Computed values

When ScTlSe$_{2}$ (R$\bar{3}$m) is calculated with PET-OMat-S (machine-learned potential), the volume is 26.6 Å^3/atom.

When GeTiO4 (Cmmm) is calculated with SevenNet-l3i5 (machine-learned potential), the volume is 10.2 Å^3/atom.

We ran r2SCAN on trigonal Mg$_{3}$As$_{2}$ and found that its volume is 21.1 Å^3/atom. Experimentally, Mg3As2 (Pn-3m) has a volume of 22.70 Å³/atom (diffraction).

When KLiTa$_{2}$O$_{6}$ (R3) (+2.4% biaxial strain in the (0001) plane) is calculated with rev-vdW-DF2, the orientationally averaged effective hole mass (harmonic average) is 1.591 m₀.

We ran PBEsol on NaWO3 (Pm-3m) (remark: doubtful) and found that its near-Fermi-level density of states (DOS, window half-width ≈ 0.2 eV) is 0.185 states/eV per atom.

When YSc$_{2}$N$_{3}$ (I4/mmm) (+0.8% biaxial strain in the (001) plane) is calculated with rev-vdW-DF2, the volume is 12.7 Å^3/atom.

We ran GFN1-xTB (tight binding) on rock-salt SiC (+1% biaxial strain in the (001) plane) and found that its lowest zone-center optical phonon frequency (negative if imaginary) is 226.0 1/cm.

When a sheet of Sb2S3 is calculated with PET-OMAD-S (machine-learned potential), the in-plane ⟨Y$_{2D}$⟩ is 50.48 N/m.